Computed values

## rubidium iodate [R3m, rhombohedral]
DFT-HSE06 results
computed smallest direct band-gap energy E$_{g}$,dir: 3.97 eV
expt.: band gap = 4.0 eV (powder)

## CuCs$_{3}$Ge$_{4}$ [Pmmn, orthorhombic]
DFT-r2SCAN results
volume: 35.6 Å^3/atom

## C5H4 [C2/m]
r²SCAN+rVV10 results
remark: or more
largest principal effective mass of holes: 50 m_0

## potassium molybdate [Pnma, orthorhombic]
DFT-r2SCAN results
magnetic moment per atom: 0.00 Bohr magnetons per atom

## AlO(OH) [Cmc21]
r²SCAN+rVV10 results
D$_{calc}$: 3.15 g cm⁻³
E$_{compound}$ − E$_{competing}$ phases: 14 meV atom⁻¹
atomization energy per atom: 5.48 eV/atom
expt.: AlO(OH) (orthorhombic): density = 3.44 g/cm³

## NiCo$_{2}$Ta$_{2}$Ge [Cmcm, orthorhombic]
DFT-PBEsol results
D$_{calc}$: 13.21 g cm⁻³
electronic DOS g(E$_{F}$): 0.90 per eV per atom

## Zr$_{6}$Cs$_{12}$AsF$_{33}$ [P1, triclinic]
r²SCAN, of the electrons alone, at long wavelengths results
refractive index n: 1.618
birefringence δ: 0.210

## GeAsP [Cmc21]
r²SCAN+rVV10 results
effective mass of electrons: 0.87 m_0

## ZrIrSn [P-62m]
DFT-r2SCAN results
volume: 19.3 Å^3/atom
expt.: volume = 18.88 Å³/atom (diffraction)

## GaYTeO$_{6}$ [P312, trigonal]
DFT-r2SCAN results
magnetic moment per atom: 0.00 Bohr magnetons per atom

## NiSrSb [P6$_{3}$/mmc, hexagonal]
DFT-r2SCAN results
enthalpy of formation: -0.72 eV/atom

## Fe$_{2}$ReW$_{2}$ [R$\bar{3}$m, rhombohedral]
DFT-r2SCAN results
magnetic moment per atom: 1.03 Bohr magnetons per atom

## Mg3Pd2Hg [P4/mmm]
DFT-r2SCAN results
width of the hyperbolic energy window: 0.00 eV
metric chroma (C*): 4
CIELAB lightness: 91
CIELAB a*: -2
b*: 4
minimum ħω_p over polarizations: 6.64 eV

## barium squarate [I$\bar{4}$m2, tetragonal]
DD-r²SCANH with spin-orbit coupling results
difference between the lowest direct and fundamental band gaps (E$_{dir}$ − E$_{g}$) in DD-r2SCANH: 0.00 eV

## ThBC [Cmcm, orthorhombic]
DFT-PBE results
enthalpy of formation: -0.43 eV/atom

## NaCs$_{2}$PS$_{4}$ [C2, monoclinic]
r²SCAN+rVV10 results
computed smallest direct band-gap energy E$_{g}$,dir: 3.17 eV

## BeZn$_{2}$Te$_{3}$ [Imm2, orthorhombic]
DFT-r2SCAN results
m*$_{DOS}$,e: 1.533 m_0
effective electron mass m$_{n}$* in the direction of lowest mass: 0.28 m_0
electron effective mass in the heaviest direction: 0.38 m_0
vertical energy gap from the conduction band edge to the next band up: 1.96 eV
hole density-of-states effective mass: 0.68 m_0
effective hole mass m$_{h}$* along the direction of smallest mass: 0.216 m_0

## PbHgSeS [P3m1]
HSE06+D3 results
computed smallest direct band-gap energy E$_{g}$,dir: 1.55 eV
D$_{calc}$: 7.92 g cm⁻³

## AuK$_{5}$O$_{2}$I$_{2}$ [Pbam, orthorhombic]
DFT-r2SCAN results
high-frequency dielectric constant ε$_{∞}$ (r2SCAN): 3.20

## NaRbTe [Pnma, orthorhombic]
G0W0 with spin-orbit coupling results
computed VBM–CBM gap: 3.67 eV

## MgTa$_{2}$B$_{4}$O$_{12}$ [P$\bar{1}$, triclinic]
DFT-r2SCAN results
D$_{calc}$: 5.22 g cm⁻³
E$_{compound}$ − E$_{competing}$ phases: 97 meV atom⁻¹
atomization energy per atom: 6.80 eV/atom

## In$_{4}$Pt$_{4}$Mg [R$\bar{3}$m, rhombohedral]
r²SCAN, from the optical spectrum results
ω$_{p}$,intra: 5.70 eV

## potassium nitrate-III
DFT-r2SCAN results
highest Γ-point phonon frequency without LO–TO splitting: 1374 cm^-1
dominant Raman peak position (120–400 cm⁻¹ window): 138 cm^-1
Raman efficiency of the most intense line between 120 and 400 cm⁻¹: 145.5 10⁻⁹ per cm and steradian
total Raman scattering efficiency in the 120–400 cm⁻¹ range (excluding LO modes): 186.5 10⁻⁹ per cm and steradian
area of the most intense Raman band in the 120–400 cm⁻¹ range as a percentage of the full-spectrum area: 57 %

## AgTiO$_{5}$As [P2$_{1}$/c, monoclinic]
DFT-HSE06 results
computed VBM–CBM gap: 3.50 eV